First-principles data

Compound, Symmetry, Theory, Remark, Result, experiment
potassium hexacyanoplatinate(IV), P-31m, DFT (r2SCAN), without LO-TO splitting, highest Γ-point phonon frequency 2279 cm⁻¹, -
SrNbO3, Pnma, DFT (r2SCAN), -, ρ (I ∥ a) at 300 K 11 μΩ·cm; resistivity ρb at T = 300 K 11 μΩ·cm; ρ (I ∥ c) at 300 K 11 μΩ·cm, "SrNbO3 (Pnma): resistivity 69 μΩ cm (film, 10 nm, 295 K, van der Pauw)"